Computed values

Formula & Space group & System & Functional & Remark & Result & observed \\
\hline
InGaSe2 & P3m1 & - & PET-MAD-S 1.6+D3(BJ) (machine-learned potential) & - & cell volume per atom 26.8 A^3/atom & - \\
LiYAuGa & F-43m & - & LDA & - & enthalpy of formation -0.72 eV atom⁻¹ & - \\
LiCa2AgI6 & R3 & - & r²SCAN & without LO-TO splitting & ω_max(Γ) 203 cm^-1 & - \\
TiP-type zirconium monoarsenide & - & external pressure of 2.5 GPa & r²SCAN & - & 300 K lattice-scattering resistivity in the basal plane 29.65 μΩ cm; 300 K lattice-scattering resistivity along c 48.37 μΩ cm; EPC constant λ 0.237; electronic mean free path ℓ at 300 K 8.295 nm & ZrAs (P63/mmc) at ambient pressure: resistivity 393 μΩ cm (powder, 300 K, four-lead) \\
BaCoIn3 & Pm-3m & - & SOGGA & doubtful & average DOS within approximately ±0.2 eV of the Fermi level 0.535 states/eV per atom & - \\
PbNbO3 & Pm-3m & - & LDA & - & νH 0.408 & - \\
K3Mg2BiO6 & C2/m & - & SevenNet-l3i5 (machine-learned potential) & - & cell volume per atom 14.3 A^3/atom & - \\
ZnRhF6 & R-3 & - & mBEEF & - & maximum spin magnetic moment on a single atom 0.741 μB & - \\
Ca2PdZnP2 & P-6m2 & - & GGA-PBEsol & - & lowest q = 0 optical phonon frequency ν_opt (minus sign if imaginary) 53.83 cm^-1 & - \\
beta-tellurium trioxide & - & external pressure of 6 GPa & GGA-PBEsol & without LO-TO splitting & ω_max(Γ) 822 cm^-1 & - \\
I3F & Cmc21 & - & PBEsol+D3 & - & lowest q = 0 optical phonon frequency ν_opt (minus sign if imaginary) 12.23 cm^-1 & - \\
HfV2Ga4 & I4/mmm & - & WC & - & average DOS within approximately ±0.2 eV of the Fermi level 0.372 states/eV per atom & - \\
In2Ga3Sb5 & R3m & - & HSE & - & theoretical band gap Eg 0.18 eV & Ga0.6In0.4Sb (alloy, F-43m): band gap 0.4 eV (polycrystal, 300 K, electrical and optical) \\
Mg2CdZnTe4 & P-4m2 & - & SCAN & doubtful: it includes the strain energy of another functional's geometry & enthalpy of formation -0.72 eV atom⁻¹ & - \\
SmBi2O4Br & P4/mmm & - & HISS & - & theoretical band gap Eg 0.00 eV & - \\
NaBeAs & P-6m2 & - & GGA-PBEsol & without LO-TO splitting & ω_max(Γ) 590 cm^-1 & - \\
Ruddlesden-Popper barium orthostannate & I4/mmm & under +4.5% shear between [001] and [100] & CHGNet 0.3.0 (machine-learned potential) & - & E_strain 3.633 meV atom⁻¹; τ 1.517 GPa & - \\
K2GaAlO4 & I-4 & - & HSE & - & cell volume per atom 14.9 A^3/atom & - \\
vacancy-ordered double perovskite cesium hafnium iodide & - & - & HSE & - & theoretical band gap Eg 3.18 eV & - \\
V4GaSnC2 & P-6m2 & - & LDA & - & enthalpy of formation -0.50 eV atom⁻¹ & - \\
2H-tungsten diselenide & - & under +2.4% shear between [11-20] and [1-100] & rVV10 & - & theoretical band gap Eg 0.91 eV & unstrained WSe2 (layer-type, P63/mmc): band gap 1.2 eV \\
FeIr2Al3 & P4/mmm & - & r²SCAN & without LO-TO splitting & ω_max(Γ) 429 cm^-1 & - \\
Sb3AsO2S4 & Cm & - & r²SCAN+D3(BJ) & - & cell volume per atom 21.1 A^3/atom & - \\
In2Al2As3P & Pmm2 & - & PET-OMat-S (machine-learned potential) & - & enthalpy of formation -0.36 eV atom⁻¹ & - \\